Calculated properties

Measurements on unstrained InSb (zincblende, F-43m) find a highest zone-centre phonon of 179.6 cm⁻¹ (300 K, polarized micro-Raman). Calculations on wurtzite InSb ([0001]–[1-100] shear strain: +1.5%) with r²SCAN (remark: without LO-TO splitting) yield a highest Γ-point phonon frequency of 175 cm-1.
Calculations on monoclinic La2Ba2O2SeS2 [C2/m, No. 12] with GGA-PBEsol yield a static k value of 16.4.
Calculations on Zn5CdO6 [R32] with PET-OMat-S (machine-learned potential) yield an ω_max(Γ) of the simulation cell of 554.3 cm-1.
With GGA-PBEsol, we obtain for orthorhombic Hf2P2TeSe [Imm2, No. 44] a computed energy gap of 0.00 eV.
Calculations on PdNiIn2 [Fm-3m] with HSE (remark: doubtful: it includes the strain energy of another functional's geometry) yield an enthalpy of formation of -0.43 eV atom⁻¹.
With HSE, we obtain for tetragonal Al5RhRu4 [P4/m, No. 83] (remark: doubtful: it includes the strain energy of another functional's geometry) an enthalpy of formation of -0.96 eV atom⁻¹.
With r²SCAN, we obtain for monoclinic HfSn2SiS2Se6 [Cm, No. 8] (remark: doubtful: it includes the strain energy of another functional's geometry) an alloy formation enthalpy from the P3m1 parent compounds SnHfSSe3 and SnSiSSe3 of 33.84 meV atom⁻¹.
With r²SCAN, we obtain for trigonal RbCs2Br3 [P-3m1, No. 164] a frequency of the lowest Γ-point optical mode (negative values denote imaginary frequencies) of 39.32 cm-1.
Calculations on hexagonal BaSi2 [P6/mmm, No. 191] (ε = +1% along [11-20], all other strain components zero) with GGA-PBEsol yield a frequency of the lowest Γ-point optical mode (negative values denote imaginary frequencies) of -73.07 cm-1.
Calculations on monoclinic Li3Cs2At5 [C2/m, No. 12] (ε_biax = +3.6% in the (100) plane) with r²SCAN yield a volume of 44.4 Å^3/atom.
With HSE, we obtain for RbLi2InBr4Cl2 [P-1] a computed energy gap of 4.41 eV.
Calculations on AgInSe2 [R-3m] (+0.75% biaxial strain in the (11-20) plane) with optB88-vdW yield a density of states within about 0.2 eV of the Fermi energy of 0.343 states/eV per atom and an average Fermi velocity of 3.942 10⁵ m/s.